Simulation summary

tetragonal AgBGeSe4 in I-4, #82; r2SCAN; V/N 23.4 Å3/atom
triclinic C10H18Br2N4Te2Sn in P-1, #2; r2SCAN+D3(BJ); V/N 12.2 Å3/atom
triclinic C22H2F10O2S3 in P-1, #2; SevenNet-l3i5+D3(BJ) (machine-learned potential); V/N 12.7 Å3/atom; vs measured: volume = 12.86 Å³/atom (150 K, diffraction)
BaSrLaFeO6 in F-43m; TM (remark: not the ground state); V/N 14.5 Å3/atom
trigonal SnAu2Cu2 in P3m1, #156; r2SCAN; V/N 17.2 Å3/atom
monoclinic PdSr2I in P21/m, #11; PET-OMat-S (machine-learned potential); V/N 34.4 Å3/atom
rhombohedral InAgSe2 in R3m, #160; PBEsol; V/N 27.5 Å3/atom; vs measured: InAgSe2 (I-42d): volume = 27.00 Å³/atom (diffraction)
monoclinic CuAuO in P21/m, #11, (100)-plane biaxial strain: +0.5%; HSE06; V/N 15.4 Å3/atom